Computed values

W₃Ru [No. 225] by r²SCAN => volume 15.5 Å³ per atom
perovskite MgGeO₃ [No. 62] by SCAN+rVV10 => volume 9.1 Å³ per atom; vs expt.: MgGeO3 (C2/c): volume = 10.88 Å³/atom (293 K, diffraction)
CaMgPd2Al2 [P-3m1] by PBEsol => volume 18.8 Å³ per atom
Ag2TiCl6 [R-3] by vdW-DF3-opt1 => volume 22.0 Å³ per atom
cubic Fe₃O₄, uniaxial [001] strain of +1.5% by r²SCAN => volume 10.8 Å³ per atom; vs expt.: unstrained Fe3O4 (Fd-3m): volume = 10.57 Å³/atom (diffraction)
Ge₂S₃ [No. 148] by rVV10 => volume 21.8 Å³ per atom
Lu₂Mg [No. 194] by SevenNet-0 (machine-learned potential) => volume 27.5 Å³ per atom
RbHS [P21/m] by r²SCAN => volume 26.6 Å³ per atom
HfTeH₂ [No. 160] by LDA => volume 13.0 Å³ per atom
In₃GaAs₄ [No. 38] by r2SCAN-L => volume 28.8 Å³ per atom
Rb₂SrCd₂S₄ [No. 12], (001) in-plane biaxial strain of +2% by r2SCAN+D3(BJ) => volume 29.0 Å³ per atom
LaAu₄ZnIn [No. 119] by HSE06 => volume 20.2 Å³ per atom
NaAgTe [No. 129] by PET-OMAD-S (machine-learned potential) => volume 24.9 Å³ per atom
Ba₂IrO₄ [No. 139], uniaxial [110] strain of -1.5% by MACE-MPA-0 (machine-learned potential) => volume 15.9 Å³ per atom
Sr₂CaRuSe₆ [No. 87] by HSE06 => volume 25.9 Å³ per atom
CsBiS2 [R3m] by SCAN => volume 30.6 Å³ per atom
ScNaS₂ [No. 166] by r²SCAN => volume 24.9 Å³ per atom
BeAu₂GeO₄ [No. 82] by r2SCAN+D3(BJ)-ATM => volume 11.9 Å³ per atom
Mg₂Zr₂Ga [No. 139] by PBEsol => volume 20.5 Å³ per atom
CsLuO2 [P63/mmc] by r²SCAN => volume 17.8 Å³ per atom
CuAsSe [No. 164] by optB86b-vdW => volume 21.8 Å³ per atom; vs expt.: CuAsSe (Pbcn): volume = 21.29 Å³/atom (diffraction)
PbTe [No. 194] by r²SCAN => volume 43.0 Å³ per atom; vs expt.: PbTe (Fm-3m): volume = 33.60 Å³/atom (diffraction)
GaAl₂As₃ [No. 156], (11-20) in-plane biaxial strain of +0.8% by GFN1-xTB (tight binding) => volume 22.7 Å³ per atom
cubic HgTe [No. 216], (110) in-plane biaxial strain of +1.5% by Stillinger-Weber (force field) => volume 34.2 Å³ per atom; vs expt.: unstrained HgTe (F-43m): volume = 33.70 Å³/atom (diffraction)
RuSn₄P₄ [No. 1] by HSE06 => volume 21.8 Å³ per atom
NiPd₅GeSi₂ [No. 38] by PBEsol => volume 13.7 Å³ per atom
YScAl₂N₄ [No. 10], (001) in-plane biaxial strain of +2.4% by r²SCAN => volume 11.1 Å³ per atom
Pt4Cu [I4/mmm] by AM05 => volume 14.2 Å³ per atom
PtPd₃Mn₄ [No. 139], uniaxial [100] strain of -3.6% by SevenNet-0 (machine-learned potential) => volume 15.1 Å³ per atom
BaSrCa₂Zn [No. 123] by r²SCAN => volume 45.0 Å³ per atom
Mg₂GeO₄ [No. 121] by MACE-MPA-0 (machine-learned potential) => volume 13.9 Å³ per atom; vs expt.: Mg2GeO4 (Fd-3m): volume = 10.01 Å³/atom (diffraction)
Ca₃Ag₂Al [No. 123] by PBEsol => volume 24.4 Å³ per atom